Simulation summary

At the BEEF-vdW level, Mo3Rh [Pm-3n] (+0.75% biaxial strain in the (110) plane) shows a V/N of 15.7 Å3/atom. At the OFR2 level, cesium cadmium zinc arsenide (CsCdZn3As3) [Pmm2] shows a V/N of 23.7 Å3/atom. At the DFT-PBEsol level, Ti2MoGe6 [C222] (-1% biaxial strain in the (001) plane) shows a V/N of 14.9 Å3/atom. At the DFT-r2SCAN level, La2Mn2CSi2 [C2/m] shows a V/N of 18.2 Å3/atom. According to DFT-r2SCAN, WMo4Ge3 [I4/mcm] has a V/N of 15.1 Å3/atom. At the DFT-PBEsol level, Cr2Cu3Ge [P63/mmc] (remark: not the ground state) shows a V/N of 13.0 Å3/atom. At the MACE-MPA-0 (machine-learned potential) level, intermetallic TiPd3 [Pmmn] ((001) in-plane biaxial strain of -1.5%) shows a V/N of 15.0 Å3/atom. When unstrained TiPd3 (Pm-3m) is measured, the volume is 13.94 Å³/atom (diffraction). At the DFT-PBEsol level, barium platinum nickel oxide (Ba2PtNiO6) [Fm-3m] shows a V/N of 12.7 Å3/atom. According to DFT-PBEsol, Sr2GaSiP [P21/m] has a V/N of 27.2 Å3/atom. At the DFT (LDA) level, CsCl-type PbTe shows a V/N of 28.8 Å3/atom. When PbTe (Fm-3m) is measured, the volume is 33.73 Å³/atom (diffraction). At the DFT-r2SCAN level, copper selenide (CuSe) [R3m] shows a V/N of 20.2 Å3/atom. Experimentally, CuSe (P63/mmc) has a volume of 19.31 Å³/atom (diffraction). At the rev-vdW-DF2 level, TlBiS [C2/m] shows a V/N of 28.2 Å3/atom. According to DFT-PBEsol, lithium copper tantalum sulfide (Li2CuTaS4) [Pc] has a V/N of 20.4 Å3/atom. At the DFT-PBEsol level, intermetallic NiCuAl4 [P3m1] ((10-10) in-plane biaxial strain of -1%) shows a V/N of 13.7 Å3/atom. At the DFT-PBEsol level, manganese palladium silicide (Mn2Pd5Si) [Pbam] (remark: not the ground state) shows a V/N of 14.1 Å3/atom. At the vdW-DF3-opt2 level, Nb5CN4 [R-3m] shows a V/N of 10.8 Å3/atom. At the MACE-MPA-0 (machine-learned potential) level, lithium barium bismuth antimonide (Li2Ba2BiSb) [Imma] ((001) in-plane biaxial strain of -1%) shows a V/N of 31.6 Å3/atom. At the DFT-PBEsol level, cobalt nickel germanide (Co5Ni2Ge4) [P3m1] shows a V/N of 11.8 Å3/atom. At the DFT-PBEsol level, intermetallic HfZrAg8 [C2/m] shows a V/N of 17.4 Å3/atom. At the PET-OMat-S (machine-learned potential) level, beta-WB [Cmcm] (-1.6% uniaxial strain along [010]) shows a V/N of 10.4 Å3/atom. When unstrained WB (I41/amd) is measured, the volume is 10.27 Å³/atom (diffraction). According to DFT-r2SCAN, Zn2Pb3S3Se2 [R-3m] has a V/N of 23.2 Å3/atom. According to DFT-r2SCAN, intermetallic MoWPt4 [C2/m] ((100) in-plane biaxial strain of +1.6%) has a V/N of 15.5 Å3/atom. According to N12, YScGa6 [P4/mmm] has a V/N of 17.4 Å3/atom. According to DFT-PBEsol, tungsten molybdenum chromium nitride (W2Mo2CrN5) [P3m1] (under uniaxial strain of -1.5% in the [0001] direction) has a V/N of 9.5 Å3/atom. At the MACE-MPA-0 (machine-learned potential) level, tin germanide (SnGe5) [P21/m] shows a V/N of 25.1 Å3/atom. At the r2SCAN+rVV10 level, C9Fe3O9Te2 [P-1] (at 1.5 gigapascals) shows a V/N of 14.8 Å3/atom. In experiments on C9Fe3O9Te2 (P-1) at ambient pressure, the volume is 17.23 Å³/atom (diffraction). According to HSE06+D3, C6H8N2O2 [P21/c] (at 1 gigapascals) has a V/N of 8.1 Å3/atom. In experiments on C6H8N2O2 (P21/c) at ambient pressure, the volume is 9.13 Å³/atom (100 K, diffraction). According to DFT-HSE06, Ba9Ge4O [I4/m] (under uniaxial strain of +1.5% in the [001] direction) has a V/N of 36.6 Å3/atom. At the DFT-PBEsol level, Sc4NiIn3 [P4/mmm] (spins alternating (110) planes) shows a V/N of 19.9 Å3/atom. According to DFT-r2SCAN, Zn5SeTe4 [Cm] (+1% uniaxial strain along [001]) has a V/N of 27.5 Å3/atom. According to MACE-MPA-0 (machine-learned potential), manganese iron nitride (MnFe3N4) [Pc] has a V/N of 9.5 Å3/atom. At the DFT-HSE06 level, intermetallic Nb3Ni2AgAl15 [Cm] shows a V/N of 16.0 Å3/atom.